PET-OMAD-S (machine-learned potential) predicts that Nb$_4$Ru$_5$Ir (space group P-1) has a min. optical phonon freq. at Γ (imag. as negative) of 90.98 cm⁻¹.
BEEF-vdW gives a Sn-for-In substitution ($\mathrm{Sn_{In}}$) in Pd$_8$In$_2$Bi (space group Cmmm) (1 out of 6) (remark: doubtful: it includes the strain energy of another functional's geometry) a substitution energy of -0.2 eV.
r2SCAN predicts that the (100) surface plane of UFe2Si2 (space group I4/mmm) (3.9 Å film) (remark: doubtful) has a vacuum work function of 4.4 eV.
r2SCAN predicts that the (110) surface of Ba2SrMg (space group P4/mmm) (15.3 Å film) has a mean NN distance of 3.832 Å, a distance between the top and bottom atomic planes of the slab of 12.50 Å and a shortest interatomic contact of 3.612 Å.
SevenNet-0 (machine-learned potential) gives Zn$_8$SeTe$_7$ (space group Pmm2) a volume of 29 A^3/atom.
PBEsol predicts that a neutral Zn vacancy in Y3PdZn2 (space group P4/mmm) (24-atom cell) has a mean density of states in a window of roughly ±0.4 eV centred on E$_F$ of 0.767 states/eV per atom.
TM gives Y$_2$PdGe (010) (space group Amm2) (7.7 Å thick film) a mean density of states in a window of roughly ±0.2 eV centred on E$_F$ of 0.793 states/eV per atom.
r2SCAN gives a W-for-Mg substitution ($\mathrm{W_{Mg}}$) in MgGeO$_3$ ilmenite (1 out of 8) an a of 4.993 Å, a lattice parameter c of 13.85 Å, a mean dopant–neighbour distance over the 6 closest atoms of 2.123 Å and a ΔV/V (per-atom volumes) of 2.922 %.
HSE06 predicts that a film, in (0001) orientation, of Ni$_2$Sn$_3$ (~12 Å thick, outermost Sn replaced by Ge) (remark: doubtful) has a mean density of states in a window of roughly ±0.2 eV centred on E$_F$ of 0.381 states/eV per atom.
SevenNet-0 (machine-learned potential) gives a N-for-Se substitution ($\mathrm{N_{Se}}$) (site 3 of 4) in 4H-NbSe$_2$ (space group P-6m2) (1 out of 24) (remark: doubtful: it includes the strain energy of another functional's geometry) a substitution energy of 0.5 eV.
r2SCAN predicts that HfTa$_2$C$_2$ (010) (space group Immm) (6.5 Å thick film) has a mean density of states in a window of roughly ±0.2 eV centred on E$_F$ of 0.386 states/eV per atom.
PBEsol gives SrUSe$_2$O$_8$ (space group P-1) an a of 5.697 Å, a cell length b of 6.774 Å and a lattice parameter c of 11.27 Å. In the lab, SrUSe2O8 (P-1) shows a = 5.672, b = 6.763, c = 11.262 Å (single crystal, 193 K, single-crystal X-ray diffraction, on the paper's own axes).
PBEsol gives a neutral S vacancy ($\mathrm{V_{S}}$) (next to 1 Ti and 2 Zr) in a sheet of Zr$_3$TiS$_8$ (vs. pure elements, 36 atoms/cell) (remark: doubtful) an E$_{form}$ of 2.1 eV.
PBEsol gives Li$_2$CdTl (110) (space group F-43m) (7.1 Å thick film) a surface energy of 0.7 J m-2.
AM05 gives the (001) surface of La8PdSn2 (space group C2/m) (6.4 Å film) a vacuum work function of 2.4 eV.
r2SCAN gives Sc$_3$GeTe$_2$ (010) (space group C2/c) (12.0 Å thick film) a mean NN distance of 2.764 Å, a distance between the top and bottom atomic planes of the slab of 10.75 Å and a shortest interatomic contact of 2.641 Å.
r2SCAN+rVV10 gives the (001) surface of Ti4In2C (space group I41/amd) (19.1 Å film) a vacuum work function of 4.2 eV.
r2SCAN gives La$_4$SbTe$_2$S (space group P2/m) a mean density of states in a window of roughly ±0.4 eV centred on E$_F$ of 0.512 states/eV per atom.
r2SCAN+rVV10 predicts that a Sb-for-Pb substitution ($\mathrm{Sb_{Pb}}$) (site 2 of 3) in Pb$_4$S$_3$Te (space group Cm) (x_Sb = 25%) has an a of 8.950 Å, a cell length b of 8.607 Å, a lattice parameter c of 7.800 Å, a mean dopant–neighbour distance over the 6 closest atoms of 3.047 Å and a ΔV/V (per-atom volumes) of -1.506 %.
r2SCAN+rVV10 predicts that YHfNi$_2$Al$_4$ (010) (space group Amm2) (6.1 Å thick film) has a mean density of states in a window of roughly ±0.2 eV centred on E$_F$ of 0.723 states/eV per atom.
vdW-DF3-opt1 gives the (11-20) surface of Mo2Ru5 (space group R-3m) (6.7 Å film) a vacuum work function of 4.6 eV.
r2SCAN predicts that the (010) surface of YbTaO4 (space group P2/c) (5.3 Å film) has a surface energy of 0.8 J m-2.
r2SCAN predicts that LaY$_5$Sb$_4$As$_2$ (space group P1) has an E$_{form}$ of -1.5 eV atom⁻¹.
AK13 predicts that an As-for-Sn substitution ($\mathrm{As_{Sn}}$) in SnC$_2$O$_4$ (space group C2/c) (1 out of 6) has a total spin moment per cell of 1 μ_B and a largest local magnetic moment (spin contribution) of 0.093 μ_B.